Crystal; Space group; Case; Functional; Remark; Result; expt.
Mg4TiSiO8; #156; F substitutional on O (site 1 of 4), F doping level: 12.5%; GGA-PBE; -; "net magnetic moment of the simulation cell (spin only) 0.987 Bohr magnetons; largest local magnetic moment (spin contribution) 0.746 Bohr magnetons"; -
alpha-GeS; -; 2D slab, 2 ML; DFT-LDA; -; E_vac − E_VBM 5.38 eV; GeS (orthorhombic (GeS-type, Pnma)): ionisation energy 5.7 eV (photoemission)
Zr4AgCu(100); #12; 22.7 Å thick film; GGA-PBEsol; -; calculated band gap 0.00 eV; -
AuCd; -; film, in (11-20) orientation,, roughly 8 angstroms thick; PBE+D4; doubtful; near-Fermi-level density of states (DOS, window half-width ≈ 0.2 eV) 0.456 states/eV per atom; -
NbWO4; I-4m2; (100) surface, 8.0 Å film; optB86b-vdW; doubtful: it includes the strain energy of another functional's geometry; surface formation energy 1.65 J/m²; -
zinc-blende TiC(110); #216; 5.0 Å thick film; GGA-PBEsol; -; workfunction 3.52 eV; TiC (Fm-3m): work function 3.7 eV ((110) face)
Co; -; film, in (0001) orientation,, ca. 14 Å thick, outermost cobalt exchanged for nickel; GGA-PBEsol; -; total magnetic moment per atom 1.34 μB per atom; -
SrAg2AlSb; #107; -; DFT-LDA; -; volume 22.2 A^3/atom; -
Ti2Pd3; Cmcm; (001) surface, 6.8 Å film; GGA-PBEsol; -; "average nearest-neighbour interatomic distance 2.563 Å; geometric slab thickness excluding atomic radii 4.521 Å; smallest interatomic separation 2.541 Å"; -
YInAlGaO6; #146; -; GGA-PBEsol; -; volume 11.2 A^3/atom; -
SnMoS4; #187; neutral S-on-Sn antisite, biaxially strained by +2.4% in the (0001) plane, supercell of 24 atoms, pure-element chemical potentials; DFT-LDA; -; formation energy E_f 2.21 eV; -
fluorite-type CoSi2; Fm-3m; (111) surface, 9.2 Å film; PET-OMat-S (machine-learned potential); -; surface formation energy 1.28 J/m²; -
Mg3Lu; -; film, in (111) orientation,, ca. 10 Å thick, outermost lutetium exchanged for yttrium; DFT-LDA; -; "average nearest-neighbour interatomic distance 3.100 Å; thickness d from the bottommost to the topmost atom 7.850 Å; distance from a substituent to the closest unsubstituted atom of the slab 3.169 Å"; -
Hf5VC2N4; Cm; Ti substituting for Hf (site 3 of 5), 1 in 15; PET-OMat-S (machine-learned potential); -; ΔE_sub 0.23 eV; -
Hf2Ti2NbN5; #44; -; SevenNet-0 (machine-learned potential); -; volume 10.8 A^3/atom; -
PdTe2(001); #205; 6.8 Å thick film; GGA-PBEsol; doubtful: it includes the strain energy of another functional's geometry; surface formation energy 0.41 J/m²; -
SnGeO4; P21/c; (010) surface, 9.3 Å film; revPBE; -; CBM depth below vacuum 6.54 eV; -
Al4TaNb3O16; #71; neutral Al vacancy defect (site 2 of 2), 24-atom simulation cell; r2SCAN meta-GGA; -; "net magnetic moment of the simulation cell (spin only) 3 Bohr magnetons; largest local magnetic moment (spin contribution) 0.466 Bohr magnetons"; -
NbWSe4; P-6m2; -; r²SCAN+D3(BJ); -; "unit-cell edge length a 3.377 Å; c 12.92 Å"; -
FeMo2; P-3m1; (11-20) surface, 4.3 Å film; EAM (force field); -; surface formation energy 1.98 J/m²; -
Zn3S2Se; P3m1; neutral Li interstitial, 36-atom cell; GGA-PBEsol; -; max. displacement of host atoms 0.184 Å; -
RuNi; R-3m; (11-20) surface, 5.2 Å film; GGA-PBEsol; -; near-Fermi-level density of states (DOS, window half-width ≈ 0.2 eV) 2.043 states/eV per atom; -
HgZnTe2; #160; -; GGA-PBEsol; -; "unit-cell edge length a 4.438 Å; c 21.81 Å; crystal density 6.979 g/cm3; average nearest-neighbour interatomic distance 2.674 Å; smallest interatomic separation 2.619 Å"; -
Hf3Zr2S9Se; #8; 2D slab, 1 monolayer; PET-OMat-S+D3(BJ) (machine-learned potential); -; energy of cleavage 0.40 J/m²; -
GaAl; #39; -; GGA-PBE; -; volume 20.0 A^3/atom; -
beta-Si3N4; -; neutral N self-interstitial, 28-atom simulation cell; HSE06@PBE; -; "calculated HOMO-LUMO gap 2.226 eV; net magnetic moment of the simulation cell (spin only) 1 Bohr magnetons; largest local magnetic moment (spin contribution) 0.162 Bohr magnetons"; -
Fe2CoNi; #123; -; DFT-LDA; -; "near-Fermi-level density of states (DOS, window half-width ≈ 0.4 eV) 1.257 states/eV per atom; electron spin polarization in an energy window around EF -4.91 %; largest local magnetic moment (spin contribution) 2.274 Bohr magnetons"; -
TiRh(11-20); #187; 7.1 Å thick film; GGA-PBE; -; workfunction 3.95 eV; -
HfTiC2(10-10); #166; 5.5 Å thick film; DFT-LDA; doubtful: it includes the strain energy of another functional's geometry; surface formation energy 4.47 J/m²; -
TiSi; #65; neutral Si-on-Ti antisite, Si-rich chemical potentials, 32 atoms per supercell, biaxial ε∥ = +0.8% in (010); PET-OMat-S (machine-learned potential); -; formation energy E_f 0.20 eV; -
NiCu5; #12; -; r2SCAN meta-GGA; -; near-Fermi-level density of states (DOS, window half-width ≈ 0.2 eV) 0.396 states/eV per atom; -
InGaN2; #156; neutral Ga vacancy defect, 36-atom supercell, -1% in-plane biaxial strain, (0001)-oriented in the ordered crystal's frame, pure-element reservoirs; PET-OMat-S+D3(BJ) (machine-learned potential); -; formation energy E_f 7.06 eV; -